compound  space group  system  experiment  functional  mean atomic volume [Å3/atom]
Mn2La2O3Te2  I4/mmm  -  -  HSE06  20.1
WPt2Ni2  C2/m  -  -  HSE06  13.3
wurtzite-stannite copper zinc silicon sulfide  -  (001)-plane biaxial strain: -1.5%  unstrained Cu2ZnSiS4 (Pmn21): volume = 18.26 Å³/atom (296 K, diffraction)  PBEsol  17.2
Ni2S  Cmcm  -  -  rVV10  14.8
BeCN2  I-4m2  pressure: 5 GPa  -  HSE06  9.1
Rb3PTe4  I-43m  -  -  SevenNet-l3i5 (machine-learned potential)  43.0
copper(III) fluoride (CuF3)  C2/m  (001)-plane biaxial strain: -1.6%  -  HSE06+D3(BJ)  12.0
AlLaF6  Fm-3m  -  -  LAK  17.9
AlKSe2  I-42d  -  -  PET-OMAD-S (machine-learned potential)  28.2
AlTa2C  R3m  -  -  r²SCAN  14.3
RhFe5  C2/m  -  -  HSE06  12.8
Bi2TlAg3O6  C2/m  -  -  r²SCAN  17.7
SnCu2Au2Sb  I4mm  (001)-plane biaxial strain: -2%  -  MACE-MPA-0 (machine-learned potential)  18.8
InGe2Sb  I-42d  -  -  PBEsol  28.9
Bi4Se3  R-3m  -  -  r2SCAN+D3(BJ)  30.8
ZnMg3Ge2O8  R-3m  -  -  rigid-ion Morse (force field)  10.3